At the DFT (r2SCAN) level, neutral aluminum on the titanium site (Al_Ti) in monoclinic AlCu2Ti [P2/m] (36-atom cell) shows a near-Fermi-level density of states (DOS, window half-width ≈ 0.4 eV) of 0.696 states/eV per atom.

According to hybrid DFT (HSE06), a (11-20)-oriented film of InHf4C2Sb (about 8 Å thick (on the ordered crystal's own axes)) has a near-Fermi-level density of states (DOS, window half-width ≈ 0.2 eV) of 0.400 states/eV per atom.

According to DFT (PBEsol), orthorhombic In2RhMg(001) [Cmcm] (4.2 Å film) (remark: doubtful) has a near-Fermi-level density of states (DOS, window half-width ≈ 0.2 eV) of 0.959 states/eV per atom.

According to DD-r²SCANH, NbS3-I [P-1] has a computed widest DOS gap near the Fermi level EF of 1.080 eV and a computed occupied-unoccupied gap of 1.080 eV. In the lab, it shows a band gap of 1.0 eV (photoconduction edge).

According to DFT (r2SCAN), monoclinic AlGa2Mn3 [P2/m] has an average volume per atom of 14 Å³ per atom.

According to r²SCAN+rVV10, an aluminum-for-iron substitution (Al_Fe) in tetragonal Ga5Fe [I4/mcm] (1 in 8) (remark: doubtful) has a total spin moment ms of the cell of 10.61 Bohr magnetons.

According to MACE-MPA-0+D3(BJ) (machine-learned potential), rhombohedral InCdSbS(11-20) [R3m] (11.0 Å film) has a surface energy γ of 0.5 J/m2.

According to hybrid DFT (HSE06), a neutral native potassium interstitial (K_i) in trigonal Mo2FeKO8 [P-3m1] (36-atom cell, from the pure elements) (remark: doubtful: it includes the strain energy of another functional's geometry) has a formation enthalpy of -1.7 eV.

According to mTASK, Rb3TaSe3Te [Cmc21] has a computed energy band gap of 3.1 eV.

According to hybrid DFT (HSE06), tetragonal CdCs2GeO4 [I-4] has an electron effective mass of 0.37 m_0.

At the HSE12s level, cubic CrMo [Pm-3m] shows a near-Fermi-level density of states (DOS, window half-width ≈ 0.2 eV) of 0.295 states/eV per atom and a mean Fermi speed of 7.400 10⁵ m/s.

According to hybrid DFT (HSE06), orthorhombic ordered Zr0.4Ti0.6N [Immm] (remark: doubtful: it includes the strain energy of another functional's geometry) has an E_form of -1.8 eV atom⁻¹.

At the r²SCAN+SOC level, orthorhombic RuTaSi(010) [Pnma] (3.8 Å film) shows a near-Fermi-level density of states (DOS, window half-width ≈ 0.2 eV) of 0.726 states/eV per atom.

At the hybrid DFT (HSE06) level, a gallium-for-silicon substitution (Ga_Si) (site 1 of 4) in monoclinic TiSi2C3 [Cm] (1 in 16) (remark: doubtful: it includes the strain energy of another functional's geometry) shows a substitution energy of 2.6 eV.

At the hybrid DFT (HSE06) level, tetragonal Ca4GeTe4S [I4] shows a computed energy band gap of 2.4 eV.

At the DFT (r2SCAN) level, an antimony-for-selenium substitution (Sb_Se) (site 1 of 6) in monoclinic Cd4GeSe6 [Cc] (1 in 24) shows a cell length a of 13.14 angstrom, a b-axis lattice constant of 7.452 angstrom, a c-axis lattice parameter of 13.08 angstrom, a mean distance between the dopant and its 3 nearest neighbours of 2.775 angstrom and a ΔV/V (per-atom volumes) of 0.717 %.

According to DFT (PBEsol), double perovskite PtLa2MgO6(010) (11.3 Å film) has a surface energy γ of 1.5 J/m2.

At the DFT (r2SCAN) level, a neutral Ta vacancy (site 3 of 3) in Ta5Mo3 [P4/mmm] (32-atom cell) shows a near-Fermi-level density of states (DOS, window half-width ≈ 0.4 eV) of 0.926 states/eV per atom.

At the DFT (r2SCAN) level, monoclinic Li2GeSO2 [Cc] shows a reciprocal of the direction-averaged inverse hole effective mass of 1.408 m_0 and an enthalpy of mixing ΔH_mix from the Imm2 end members Li2GeO3 and Li2GeS3 of 116.0 meV per atom.

At the PBEsol+D3(BJ) level, Rb2ZnGe [Cmcm] shows a computed widest DOS gap near the Fermi level EF of 0.280 eV and a computed occupied-unoccupied gap of 0.280 eV.

According to hybrid DFT (HSE06), orthorhombic RuSb(010) [Pnma] (7.6 Å film) has a computed energy band gap of 0.0 eV. Experimentally, bulk RuSb (Pnma) has a band gap of 0 eV (a metal, no gap).

At the DFT-LDA level, tetragonal GaRhSr [P4/nmm] shows a near-Fermi-level density of states (DOS, window half-width ≈ 0.2 eV) of 0.299 states/eV per atom.

According to DFT (PBEsol), a niobium-for-germanium substitution (Nb_Ge) in monoclinic GeCu2O4 [C2/c] (1 in 4) (remark: doubtful: it relaxed to a cell whose proportions differ from the given one's by over 8%) has a total spin moment ms of the cell of 0.001 Bohr magnetons and a maximum local spin moment of 0.513 Bohr magnetons.

According to DFT (r2SCAN), a palladium-for-silver substitution (Pd_Ag) (site 1 of 4) in orthorhombic Ag8Ba3 [Immm] (1 in 24) has a near-Fermi-level density of states (DOS, window half-width ≈ 0.4 eV) of 0.374 states/eV per atom.